Q: What does BEEF-vdW give for Au3Cu2 (space group P-3m1)?
A: The cell volume per atom is 17.6 A^3/atom.

Task: estimate the HSE06+D3 result for n-butane (C$_{4}$H$_{10}$).
Answer: distance from hydrogen to the closest atom in its first coordination shell 1.091 angstrom and longest H bond length in the first coordination shell 1.096 angstrom

Q: What does optB88-vdW give for rhombohedral Tl$_{2}$CaSe$_{2}$O$_{8}$ (space group #166) (lattice fixed to that of SrTl$_{2}$Se$_{2}$O$_{8}$)?
A: The calculated minimum direct energy gap is 4.073 eV.

Q: What does r²SCAN+D3(BJ)-ATM give for triclinic C$_{8}$H$_{7}$BrS$_{2}$ (space group #2)?
A: The cell volume per atom is 12.1 A^3/atom.

Q: What does r²SCAN+D3(BJ) give for orthorhombic MoF$_{6}$ (remark: doubtful: the pseudopotential, basis or grid may have caused an error)?
A: The cell volume per atom is 13.4 A^3/atom.
Experiment gives MoF6 (Pnma) a volume of 14.21 Å³/atom (diffraction).

Task: estimate the mBEEF result for LiAlSe2 (space group I-42d).
Answer: m$_{h}$* (harmonic average over directions) 0.666 m_0

Q: What does PBEsol give for monoclinic SbIn$_{3}$Te$_{6}$ (space group #11)?
A: The cell volume per atom is 32.4 A^3/atom.

Q: What does SevenNet-0 (machine-learned potential) give for MoCr2Ge (space group Ama2) (at 3 GPa)?
A: The cell volume per atom is 13.1 A^3/atom.

Q: What does PBEsol give for orthorhombic Ag$_{2}$AsOF$_{5}$ (space group #44) (-2% biaxial strain parallel to (001))?
A: The photon energy at which the absorption coefficient reaches 10 μm⁻¹ is 5.083 eV, the reflectance at 589 nm is 7.197 %, the refractive index at 589 nm is 1.728, the k (589 nm) is 0.080, the refractive index at 193 nm is 1.882 and the k (193 nm) is 0.430.

Task: estimate the MS-PBEl result for monoclinic ordered Cd$_{0.8}$Zn$_{0.2}$Se$_{0.2}$Te$_{0.8}$ (space group #8).
Answer: electron band mass 0.08 m_0

Q: What does HSEsol give for Co5Ni (space group Cmmm)?
A: The cell volume per atom is 10.9 A^3/atom.

Q: What does MACE-MPA-0 (machine-learned potential) give for Pt8Zr (space group I4/mmm)?
A: The formation energy per atom is -0.49 eV/atom.